ScPdCu4 in F-43m by linear response in PBEsol → electron-phonon coupling parameter λel-ph 0.33
B2 RuAl by linear response in PBEsol → electron-phonon coupling parameter λel-ph 0.36
LaPdIn in P-62m by linear response in r²SCAN → electron-phonon coupling parameter λel-ph 1.10 [experimental value: electron–phonon coupling constant = 0.48 (polycrystal, by McMillan's formula, McMillan formula from Tc and calorimetric Debye temperature)]
Li2PdP in F-43m by linear response in PBEsol → electron-phonon coupling parameter λel-ph 0.76
Ca2Ti2P2H in I4/mmm by linear response in PBEsol → electron-phonon coupling parameter λel-ph 0.31
Ti3Se4S2 in P-3m1 by linear response in PBEsol → electron-phonon coupling parameter λel-ph 0.39
ZrSi2-type HfSi2 by linear response in r²SCAN → electron-phonon coupling parameter λel-ph 0.25
MgGa2 in Cmcm by linear response in PBEsol → electron-phonon coupling parameter λel-ph 0.94